{"compound": "Mn3Pt", "space_group": "Pm-3m", "system": "+1% biaxial strain in the (110) plane", "method": "AM05", "N(E) within ~0.2 eV of E_F [states/eV per atom]": 1.290, "mean Fermi speed [10⁵ m/s]": 3.315, "electron spin polarization in an energy window around E_F [%]": 15.63, "maximum local spin moment [μ_B]": 0.552, "strain energy [meV per atom]": 4.697, "average in-plane normal stress (+ tensile, − compressive) [GPa]": 6.498, "expt.": "Mn3Pt (Pm-3m): ordered moment = 3 μB (for Mn, give or take 0.3, at 77 K, by neutron diffraction, on a powder)"}
{"compound": "NiMnSi4", "space_group": "P4/mmm", "method": "DFT-r2SCAN", "D_calc [g/cc]": 4.886, "mean distance to the closest neighbouring atom [angstrom]": 2.360, "lattice parameter along the a axis [angstrom]": 2.753, "cell parameter along the c axis [angstrom]": 10.13, "mean distance d_avg of the 8 nearest atoms from the Ni site [angstrom]": 2.394}
{"compound": "AuSr2N", "space_group": "R-3m", "method": "DFT-HSE06", "volume per atom [Å³ per atom]": 24.7, "expt.": "AuSr2N (Cmcm): volume = 23.61 Å³/atom (diffraction)"}
{"compound": "Ti2PtCuAl4", "space_group": "Amm2", "method": "optB86b-vdW", "N(E) within ~0.2 eV of E_F [states/eV per atom]": 0.757}
{"compound": "Zr3FeRh2", "space_group": "P4/mmm", "method": "PET-OMat-S (machine-learned potential)", "lowest zone-centre optic mode frequency (negative when imaginary) [cm^-1]": 62.57}
{"compound": "Sr2AuZn", "space_group": "R3m", "method": "HSEsol", "lowest zone-centre optic mode frequency (negative when imaginary) [cm^-1]": 70.14}
{"compound": "RbO2Cl", "space_group": "Cmcm", "system": "in the KO2Cl lattice", "method": "r²SCANh", "calculated E_g [eV]": 3.65}
{"compound": "ScNiGe", "space_group": "P63mc", "method": "PET-OMat-S (machine-learned potential)", "volume per atom [Å³ per atom]": 15.8}
{"compound": "Zn4As2IBr", "space_group": "I-4", "system": "under biaxial strain of -1.6% in the (100) plane", "method": "DFT-PBEsol", "lowest zone-centre optic mode frequency (negative when imaginary) [cm^-1]": 36.56}
{"compound": "AlCoFeV", "space_group": "F-43m", "method": "SevenNet-l3i5 (machine-learned potential)", "volume per atom [Å³ per atom]": 11.8}
{"compound": "ScBe5", "space_group": "P6/mmm", "method": "DFT-r2SCAN", "phonon-induced electrical resistivity parallel to the basal plane at 300 K [uOhm cm]": 10.55, "phonon-limited electrical resistivity ρ_c at 300 K [uOhm cm]": 8.309, "λ": 0.314, "electronic mean free path ℓ at 300 K [nm]": 13.07}
{"compound": "ZnPInS4", "space_group": "Imma", "method": "DFT-PBEsol", "lowest zone-centre optic mode frequency (negative when imaginary) [cm^-1]": -147.7}
{"compound": "Al2ZnNiIr2Zr3", "space_group": "Amm2", "method": "MACE-MPA-0 (machine-learned potential)", "G_VRH [GPa]": 52.12, "isotropic Young's modulus in the Voigt–Reuss–Hill (VRH) scheme [GPa]": 139.2, "Poisson's ratio (Voigt–Reuss–Hill average)": 0.336, "speed of sound (longitudinal, polycrystalline) [km/s]": 4.795, "transverse sound velocity v_t of the polycrystalline aggregate [km/s]": 2.386, "elastic Debye temperature θ_D [K]": 310.9}
{"compound": "Zn2Hg2CdSe5", "space_group": "I-4m2", "method": "evGW@r²SCAN", "calculated E_g [eV]": 0.99}
{"compound": "AgTeF6", "space_group": "Fm-3m", "system": "+2.4% biaxial strain in the (111) plane", "method": "DFT-HSE06", "N(E) within ~0.2 eV of E_F [states/eV per atom]": 0.215, "strain energy [meV per atom]": 1.170, "average in-plane normal stress (+ tensile, − compressive) [GPa]": 0.358}
{"compound": "RhIrSr", "space_group": "Imma", "method": "DFT-PBEsol", "speed of sound (longitudinal, polycrystalline) [km/s]": 4.361, "transverse sound velocity v_t of the polycrystalline aggregate [km/s]": 2.175, "elastic Debye temperature θ_D [K]": 274.7}